Calculated properties

* PdZn4 [Immm, #71]: r²SCAN+SOC D(E) averaged from about 0.2 eV below to about 0.2 eV above EF 0.276 states/eV per atom
* Ru2CuAl6 [C2/m, #12], under 10 GPa: DFT-r2SCAN D(E) averaged from about 0.2 eV below to about 0.2 eV above EF 0.178 states/eV per atom
* PdSi2 [Fm-3m, #225]: DFT-r2SCAN D(E) averaged from about 0.2 eV below to about 0.2 eV above EF 0.283 states/eV per atom, ⟨vF⟩ 8.300 10⁵ m/s, total energy with respect to the C2/m structure -21.80 meV per atom
* UGe2 [Cmmm, #65], +4.5% (100) biaxial strain: HSEsol D(E) averaged from about 0.2 eV below to about 0.2 eV above EF 0.425 states/eV per atom, spin polarisation of the electronic states near the Fermi level 9.49 %, largest single-site spin moment (m_max) 1.817 μ_B [experiment: unstrained UGe2 (orthorhombic, Cmmm): ordered moment 1.4 μB (for U, quoted from earlier experiment)]